First-principles data

BEEF-vdW gives Zr3CuP (space group Cmcm) a volume of 19.8 Å³ per atom.
DFT (PBEsol) predicts that Sc2Hf2O7 (space group Fd-3m) has a volume of 11.8 Å³ per atom.
DFT (PBEsol) gives BaIrPtO6 (space group P312) (remark: doubtful) a volume of 15.0 Å³ per atom.
PET-OMat-S (machine-learned potential) predicts that MnGa2SbO8 (space group Cmmm) has a volume of 10.8 Å³ per atom.
DFT (PBEsol) predicts that Rb2SnSe2O8 (space group R-3m) has a volume of 16.0 Å³ per atom.
r2SCAN+rVV10 gives Ti2Nb3Ru5 (space group P4/mmm) a volume of 15.1 Å³ per atom.
MEAM (force field) gives Co4Cu3 (space group I4/mmm) (-3% uniaxial strain parallel to [100]) a volume of 11.3 Å³ per atom.
DFT (PBEsol) predicts that CdHgZn2S4 (space group Ama2) has a volume of 22.0 Å³ per atom.
SevenNet-l3i5 (machine-learned potential) gives Ti2FeAuCo2Al2 (space group P-4m2) (remark: not the ground state; doubtful: it relaxed to a cell whose proportions differ from the given one's by over 8%) a volume of 13.3 Å³ per atom.
SevenNet-l3i5 (machine-learned potential) gives BiInF6 (space group P-3) (remark: doubtful: it relaxed to a cell whose proportions differ from the given one's by over 8%) a volume of 18.9 Å³ per atom.
DFT (PBEsol) gives Cs2TiF2Cl4 (space group C2/m) a volume of 27.9 Å³ per atom.
Tersoff (force field) gives SiGe (space group P-6m2) (+0.75% biaxial strain in the (10-10) plane) a volume of 21.5 Å³ per atom.
DFT-LDA gives TiFe2Al (space group P4/mmm) (-2.25% biaxial strain in the (100) plane) a volume of 11.2 Å³ per atom.
r2SCAN meta-GGA gives InGa5PSb5 (space group P3m1) a volume of 28.4 Å³ per atom.
r2SCAN meta-GGA gives MnPt6Ni5 (space group Immm) a volume of 13.4 Å³ per atom.
r2SCAN meta-GGA predicts that V2CSb (space group P6_3/mmc) (under biaxial strain of +1.5% in the (0001) plane) has a volume of 13.8 Å³ per atom.
r2SCAN meta-GGA gives LiCu4S4 (space group P-3m1) a volume of 15.8 Å³ per atom.
HSE06 hybrid DFT gives molybdenum monocarbide (space group P6_3/mmc) a volume of 11.7 Å³ per atom.
DFT (PBEsol) gives RuCo5Cu2 (space group P-6m2) a volume of 11.2 Å³ per atom.
PET-OMAD-S (machine-learned potential) gives Pb3SnSeTe2S (space group Pmm2) (-1.6% biaxial strain in the (001) plane) a volume of 29.2 Å³ per atom.
DFT (PBEsol) predicts that CdAg5Zn2 (space group I4/mmm) has a volume of 16.4 Å³ per atom.
PET-OMAD-S (machine-learned potential) predicts that V5S4 (space group I4/m) (+0.5% uniaxial strain parallel to [001]) has a volume of 13.6 Å³ per atom. Experimentally, unstrained V5S4 (I4/m) has a volume of 14.47 Å³/atom (diffraction).
PET-OMAD-S (machine-learned potential) gives La2AsSb (space group Fd-3m) a volume of 31.4 Å³ per atom.
r2SCAN+D3(BJ) gives C8H6N2O2Te4 (space group P-1) (under biaxial strain of +2% in the (010) plane) a volume of 15.0 Å³ per atom.